{"formula": "LuAgTe2", "sg": "P-421m", "xc": "HISS", "calculated minimum direct energy gap [eV]": 1.683}
{"formula": "Bi3S6Sb", "sg": "Cmc21", "case": "(110)-oriented surface, 8.5 Å thick film", "xc": "sX-LDA", "calculated minimum direct energy gap [eV]": 1.946}
{"formula": "InSiTe3", "sg": "P-31m", "case": "sheet, 2L", "xc": "HSE06+D3", "calculated minimum direct energy gap [eV]": 1.330}
{"formula": "ordered GeSe0.5Te0.5", "sg": "P21/m", "xc": "rev-vdW-DF2", "calculated minimum direct energy gap [eV]": 0.354}
{"formula": "BInN2", "sg": "I-42d", "case": "(110)-oriented surface, 9.5 Å thick film", "xc": "DFT-HSE06", "calculated minimum direct energy gap [eV]": 2.339}
{"formula": "AgPbSeF", "sg": "P4/nmm", "case": "(100) surface, 8.2 Å film", "xc": "DFT-HSE06", "calculated minimum direct energy gap [eV]": 2.289}
{"formula": "PdSSn", "sg": "Pca21", "xc": "DFT-HSE06", "calculated minimum direct energy gap [eV]": 0.523}
{"formula": "AlGaInP3", "sg": "Cc", "case": "(010)-oriented surface, 5.9 Å thick film", "xc": "v2-sregTM", "calculated minimum direct energy gap [eV]": 0.973}
{"formula": "AgOSeY", "sg": "R-3m", "case": "(11-20)-oriented surface, 5.9 Å thick film", "xc": "DFT-HSE06", "remark": "doubtful: the cells may differ in a second way, such as a distortion that only some of them made, so their differences needn't come from the stated change", "calculated minimum direct energy gap [eV]": 2.328}
{"formula": "AsCaLi", "case": "(001) film, around 8 angstroms thick, outermost calcium swapped out for strontium", "xc": "HISS", "calculated minimum direct energy gap [eV]": 0.919}
{"formula": "Cu2SiS3", "sg": "Fdd2", "xc": "HSE12s", "calculated minimum direct energy gap [eV]": 2.413, "measured": "Cu2SiS3 (Cc): band gap 2.56 eV (powder)"}
{"formula": "ordered AlP0.6As0.4", "sg": "C2", "xc": "rSCAN", "calculated minimum direct energy gap [eV]": 2.237}